| Formula | Space group | Functional | Calculated band gap [eV] | observed |
|---|---|---|---|---|
| LiCu$_6$Al | P$\bar{6}$m2, hexagonal | r2SCAN | 0.00 | - |
| Rb$_2$(C$_6$HO$_4$Cl$_2$)$_2$(C$_6$H$_2$O$_4$Cl$_2$)·6H$_2$O | P$\bar{1}$, triclinic | HSE06 | 2.03 | - |
| Na3Sc2PuS6 | C2/m | HSE06 | 2.37 | - |
| Ti$_2$ON$_2$ | P1, triclinic | HSE06 | 2.02 | - |
| Fe3IrAl4 | Pmmm | r2SCAN | 0.00 | - |
| CeYP2 | R-3m | HSE06 | 0.00 | - |
| tetragonal strontium molybdate | - | HSE06 | 5.25 | - |
| LaPd$_3$Bi$_3$ | P6$_3$/m, hexagonal | HSE06 | 0.00 | - |
| Fr$_2$RbScBr$_6$ | Fm$\bar{3}$m, cubic | HSE06 | 4.75 | - |
| Ti$_2$Fe$_3$Ge$_2$ | R3m, rhombohedral | HSE06 | 0.00 | - |
| Ba$_8$Bi$_4$O$_{17}$ | P1, triclinic | GW (G0W0 from r²SCAN) | 2.01 | - |
| LuNbN$_2$ | P6$_3$/mmc, hexagonal | r2SCAN | 0.32 | - |
| Sr$_2$CaAsCl$_3$ | P4/mmm, tetragonal | r²SCAN+rVV10 | 1.87 | - |
| Na4UO2(CO3)3 | Cc | HSE06 | 4.25 | - |
| LaPtGe | Imm2 | r2SCAN | 0.00 | LaPtGe (tI12 (LaPtSi type), I41md): band gap = 0 eV (a metal, no gap) |
| CsYAs$_2$S$_7$ | C2, monoclinic | HSE06 | 2.64 | - |
| TlBeB$_3$O$_6$ | Pna2$_1$, orthorhombic | r2SCAN | 4.63 | - |
| Ac$_2$HfO$_2$N$_2$ | I4/mmm, tetragonal | r2SCAN | 1.41 | - |
| hcp Rh | P63/mmc | r2SCAN | 0.00 | Rh (Fm-3m): band gap = 0 eV (a metal, no gap) |
| C$_{22}$H$_{15}$Cl$_2$O$_6$P | P1, triclinic | HSE06 | 4.61 | - |
| barium orthosilicate | P2$_1$/m, monoclinic | HSE06 | 6.13 | - |
| Sn$_2$AsSe | I4$_1$/amd, tetragonal | HSE06 | 0.00 | - |
| lanthanum selenite | P$\bar{1}$, triclinic | HSE06 | 5.47 | - |
| Ba$_2$Be$_2$PuO$_6$ | R$\bar{3}$m, rhombohedral | HSE06 | 3.10 | - |
| strontium manganate(VI) | P2$_1$/c, monoclinic | r²SCAN+U | 0.25 | - |
| molybdenum trioxide | Pna2$_1$, orthorhombic | GW (G0W0 from r²SCAN) | 3.38 | MoO3 (Pnma): optical gap = 3.1 eV (commercial sample, approximate, optical absorption edge) |
| TlIn$_5$Cl$_6$ | C2/m, monoclinic | r²SCAN+rVV10 | 1.37 | - |
| RbKZn$_2$Sb$_2$ | P$\bar{3}$m1, trigonal | HSE06 | 1.34 | - |
| FeCoP | P4/nmm | HSE06 | 0.00 | - |
| YCr$_6$S$_8$ | R$\bar{3}$, rhombohedral | HSE06 | 0.19 | - |
| BaZn2GaSi | I4mm | r2SCAN | 0.00 | - |
| ordered VSe$_{1.5}$S$_{0.5}$ | Pm, monoclinic | HSE06 | 0.00 | - |